When Pt$_{2}$CuAl (space group Pmmm, orthorhombic) is calculated with r2SCAN, the enthalpy of formation is -0.74 eV/atom. We ran PET-OMat-S (machine-learned potential) on Al$_{7}$P$_{2}$As$_{3}$Bi$_{2}$ (space group R3m, rhombohedral) and found that its polycrystalline shear modulus in the Voigt-Reuss-Hill approximation is 30.73 GPa, its polycrystalline Young's modulus (Hill) is 78.39 GPa, its C11 is 99.20 GPa, its C12 is 34.10 GPa, its C13 is 35.63 GPa and its C33 is 115.8 GPa. We ran PBEsol on BaSrGeS$_{4}$ (space group P2$_{1}$/m, monoclinic) (-2.4% [100] uniaxial strain) and found that its atomic volume is 25.5 A^3/atom. We ran HISS+SOC on BaZnCd$_{6}$ (space group P4/mmm, tetragonal) and found that its atomic volume is 26.1 A^3/atom. We ran PBEsol on Ba$_{2}$Al$_{2}$O$_{5}$ (space group P4/mmm, tetragonal) and found that its atomic volume is 13.3 A^3/atom. We ran r2SCAN on Ba$_{3}$RuFe$_{2}$O$_{9}$ (space group P$\bar{3}$m1, trigonal) and found that its density of states N(E) averaged over approximately E$_{F}$ ± 0.4 eV is 0.187 states/eV per atom, its spin polarization around the Fermi energy is 19.67 % and its maximum site-projected spin moment is 3.634 Bohr magnetons. We ran PBEsol on GaSeF (space group C2/m, monoclinic) (remark: doubtful: it includes the strain energy of another functional's geometry) and found that its enthalpy of formation is -1.39 eV/atom. We ran LDA on ζ′-Au$_{5}$Sn and found that its density of states N(E) averaged over approximately E$_{F}$ ± 0.2 eV is 0.287 states/eV per atom. We ran MACE-MPA-0 (machine-learned potential) on InPt$_{5}$Pd$_{2}$ (space group I4/mmm, tetragonal) (remark: without LO-TO splitting) and found that its maximum zone-center phonon frequency (no LO-TO splitting) is 183 cm-1. We ran optB88-vdW on Ti2Fe3Al (space group P4/mmm) (+3% uniaxial strain along [001], other dimensions held) and found that its computed E$_{gap}$ is 0.00 eV. We ran HSE06 on ZrCu$_{4}$Cd (space group F$\bar{4}$3m, cubic) (keeping the ZrCu$_{4}$Zn lattice) and found that its computed E$_{gap}$ is 0.00 eV. Measurements on C2H7N3O2 (P-1) find a volume of 7.98 Å³/atom (293 K, diffraction). We ran SevenNet-l3i5+D3(BJ) (machine-learned potential) on C$_{2}$H$_{7}$N$_{3}$O$_{2}$ (space group P$\bar{1}$, triclinic) and found that its atomic volume is 7.9 A^3/atom. When CSe$_{2}$ (space group P4$_{2}$/mnm, tetragonal) (external pressure of 2 GPa) is calculated with HSE06, the computed E$_{gap}$ is 2.18 eV. When Mg$_{4}$TiSnO$_{8}$ (space group P$\bar{1}$, triclinic) (ε$_{biax}$ = -0.5% in the (001) plane) is calculated with r2SCAN, the atomic volume is 12.0 A^3/atom. We ran HSE06 on PtN2 (space group Pa-3) (-1% biaxial strain in the (111) plane) and found that its atomic volume is 9.0 A^3/atom. We ran r2SCAN on Ag$_{3}$Sn (space group P6$_{3}$/mmc, hexagonal) (ε$_{biax}$ = +1.6% in the (10$\bar{1}$0) plane) and found that its strain energy is 2.824 meV/atom and its direction-averaged in-plane stress σ$_{ip}$ (positive for tension) is 1.523 GPa. We ran PBEsol+DMFT on WMo$_{2}$Se$_{4}$Te$_{2}$ (space group P3m1, trigonal) and found that its largest long-lived d-shell local moment in the paramagnetic state is 0.000 Bohr magnetons and its largest unscreened (instantaneous) d-shell local moment is 1.771 Bohr magnetons. When Sc$_{2}$OS$_{2}$ (space group P4/nmm, tetragonal) (ε$_{biax}$ = +3.6% in the (001) plane) is calculated with HSE06, the computed E$_{gap}$ is 0.91 eV. When Co$_{5}$Ni (space group Cmmm, orthorhombic) is calculated with PBEsol, the longitudinal acoustic velocity (polycrystalline average) is 6.484 km s⁻¹, the polycrystalline transverse sound velocity is 3.508 km s⁻¹ and the elastic-constant Debye temperature T$_{D}$ is 534.0 K. When Pd3Si4 (space group C2/m) is calculated with MS-B86bl (remark: doubtful: it includes the strain energy of another functional's geometry), the enthalpy of formation is -0.33 eV/atom. When Fe$_{9}$Al$_{2}$In (space group P$\bar{3}$m1, trigonal) is calculated with MACE-MPA-0 (machine-learned potential), the enthalpy of formation is -0.03 eV/atom. When Li$_{2}$InBiBr$_{6}$ (space group R$\bar{3}$, rhombohedral) is calculated with r2SCAN, the m$_{h}$* (harmonic average over directions) is 0.561 m₀, the polycrystalline shear modulus in the Voigt-Reuss-Hill approximation is 7.14 GPa, the polycrystalline Young's modulus (Hill) is 18.33 GPa, the polycrystalline Poisson's ratio ν (Hill average) is 0.284 and the longitudinal acoustic velocity (polycrystalline average) is 2.411 km s⁻¹. When C12H4F4Cl2O2 (space group P-1) (at 4 GPa) is calculated with r2SCAN+D3(BJ), the largest C–ligand distance in the first coordination shell is 1.383 Å and the volumetric strain is -16.94 %. When Ga$_{4}$SbSe$_{3}$ (space group I4/mmm, tetragonal) is calculated with r2SCAN+SOC, the density of states N(E) averaged over approximately E$_{F}$ ± 0.2 eV is 0.328 states/eV per atom. We ran HSE03 on Mg4Pt2Ag (space group R-3m) and found that its density of states N(E) averaged over approximately E$_{F}$ ± 0.2 eV is 0.297 states/eV per atom. We ran r2SCAN on Sc2InB2N5 (space group R3m) (at 1.5 GPa) and found that its atomic volume is 11.6 A^3/atom. We ran HSE12s on URh₂Ge₂ (space group I4/mmm) and found that its density of states N(E) averaged over approximately E$_{F}$ ± 0.4 eV is 0.346 states/eV per atom and its maximum site-projected spin moment is 2.103 Bohr magnetons. When 4Hc-TaSe$_{2}$ (space group P6$_{3}$mc, hexagonal) (shear strain of +6.75% between the [11$\bar{2}$0] and [0001] directions) is calculated with optB88-vdW, the density of states N(E) averaged over approximately E$_{F}$ ± 0.4 eV is 0.692 states/eV per atom. We ran r2SCAN+SOC on TiFeGa (space group I4mm, tetragonal) (remark: doubtful) and found that its density of states N(E) averaged over approximately E$_{F}$ ± 0.2 eV is 0.349 states/eV per atom, its maximum site-projected spin moment is 2.071 Bohr magnetons and its largest orbital moment magnitude on any atom is 0.041 Bohr magnetons. When Sc$_{4}$TiCd$_{5}$ (space group P4/mmm, tetragonal) (ε$_{biax}$ = -0.5% in the (110) plane) is calculated with PBEsol, the out-of-plane strain normal to (110) is 0.301 %. When Na$_{2}$PbBr$_{4}$ (space group C2/m, monoclinic) is calculated with HSE06, the computed E$_{gap}$ is 3.76 eV. When TaPt$_{3}$Se$_{8}$ (space group C2/m, monoclinic) (-1.6% [001] uniaxial strain) is calculated with HSE06+D3(BJ), the density of states N(E) averaged over approximately E$_{F}$ ± 0.4 eV is 0.221 states/eV per atom, the strain energy is 1.753 meV/atom and the uniaxial tensile stress (negative in compression) is -1.733 GPa.